| Formula | Space group | Case | Functional | Result | experimental value |
|---|---|---|---|---|---|
| Pt2Ta | Immm, No. 71 | at 12 gigapascals | optB88-vdW | atomic volume 15.5 Å³ per atom | Pt2Ta (Cmcm) at ambient pressure: volume 15.90 Å³/atom (diffraction) |
| K2TeI6 | Fm-3m | - | LDA (VWN) | electron band mass 0.25 m_0 | - |